Calculated properties

Task: estimate the PBEsol result for NbV3Pd8 in C2/m, monoclinic (on the lattice of Ta3NbPd8) (remark: doubtful).
Answer: magnetization M 0.05 μ_B/atom

Task: estimate the r2SCAN+rVV10 result for MgRhNiIn in F-43m, cubic.
Answer: volume per atom 14.9 Å3/atom

Task: estimate the r2SCAN result for FrOsF6 in R-3m, rhombohedral (remark: doubtful: two programs disagree under PBEsol).
Answer: conduction-band effective mass 5.91 m0

Q: What does r2SCAN+D3(BJ)-ATM+SOC give for delta-hafnium nitride?
A: The volume per atom is 11.5 Å3/atom.
Measurements on HfN (Fm-3m) find a volume of 11.53 Å³/atom (diffraction).

Task: estimate the HSE06 result for GaAl3SeTe5 in Pm, monoclinic (on the lattice of GaSb3SeTe5).
Answer: calculated smallest direct gap 1.199 eV

Q: What does r2SCAN give for SbInO3 in R3c (remark: doubtful)?
A: The static relative permittivity is 9.1.

Q: What does HSE06 give for MgAs2O6 in P-31m, trigonal (remark: without LO-TO splitting)?
A: The top zone-centre optical mode is 770 cm^-1.

Q: What does PBEsol+DMFT give for V3ReW2P6 in P-31m, trigonal?
A: The largest persistent d-electron local moment in the paramagnet is 0.168 μ_B, the largest instantaneous d-shell magnetic moment is 1.841 μ_B and the quasiparticle mass renormalization is 1.169.

Task: estimate the r2SCAN result for Na2LaBiS4 in P2/m, monoclinic (remark: doubtful).
Answer: conduction-band effective mass 0.41 m0

Task: estimate the HSE06 result for In2GaAlAsSb3 in Cm, monoclinic.
Answer: hole effective mass (harmonic mean over directions) 0.104 m0 and energy of mixing ΔE_mix (reference states: Ga3AlAsSb3 and In3AlAsSb3, both in space group Cm) -4.221 meV atom⁻¹

Q: What does r2SCAN give for Ga5N2P3 in R3m, rhombohedral (remark: without LO-TO splitting)?
A: The top zone-centre optical mode is 637 cm^-1.

Q: What does SOGGA give for MgScIrNi in F-43m (remark: without LO-TO splitting)?
A: The top zone-centre optical mode is 323 cm^-1.

Task: estimate the optB88-vdW result for fluorite-type PtSn2 in Fm-3m (-2.4% biaxial strain in the (110) plane).
Answer: softest optical mode frequency at q = 0 (negative if unstable) 106.1 cm^-1

Task: estimate the r2SCAN result for MgCuAl in Imma, orthorhombic (at 10 GPa).
Answer: d_max from Al to its first coordination shell 2.523 Å and change in cell volume -8.660 %

Task: estimate the r2SCAN result for Ba2Cd2Au4ZnCu in C222, orthorhombic (on the lattice of Ba2Cd2Au4ZnAg).
Answer: average nearest-neighbour interatomic distance 2.912 Å and mean bond length between the Cu site and its 8 nearest neighbours 2.969 Å

Task: estimate the r2SCAN result for Ca4Ru3IrGa2Si2 in Fmm2.
Answer: volume per atom 20.6 Å3/atom

Task: estimate the HSE06 result for Rb3K3TeS2Se3 in R3.
Answer: calculated bandgap 1.80 eV

Q: What does r2SCAN+SOC give for In2SiS in R-3m?
A: The mean density of states in a window of roughly ±0.2 eV centred on EF is 0.386 states/eV per atom and the mean Fermi speed is 8.135 10⁵ m/s.

Task: estimate the PBEsol result for K3H2F in P-3m1, trigonal.
Answer: volume per atom 20.6 Å3/atom

Task: estimate the DD-RSH-CAM+SOC result for Ag2Se3Mo3O16 in C2, monoclinic.
Answer: calculated bandgap 4.93 eV

Task: estimate the r2SCAN+SOC result for TiNb4 in Fmmm, orthorhombic.
Answer: volume per atom 17.8 Å3/atom

Q: What does PET-OMat-S+D3(BJ) (machine-learned potential) give for ScAl4N5 in I-4m2, tetragonal?
A: The softest optical mode frequency at q = 0 (negative if unstable) is 145.2 cm^-1, the Tr(κL)/3 at 300 K is 104.2 W/mK, the basal-plane (⊥ c) lattice thermal conductivity at T = 300 K is 133.9 W/mK and the mean phonon thermal conductivity κph at 300 K, excluding phonon-isotope scattering is 104.3 W/mK.

Task: estimate the PBEsol result for Sr2IrPdN2 in Pmmm, orthorhombic.
Answer: longitudinal wave velocity of the polycrystalline aggregate 4.821 km/s, S-wave velocity of the polycrystalline material 2.602 km/s and ΘD (elastic) 328.9 K

Task: estimate the HSE06 result for Cd3Hg2Zn2Te7 in R3m.
Answer: calculated smallest direct gap 0.883 eV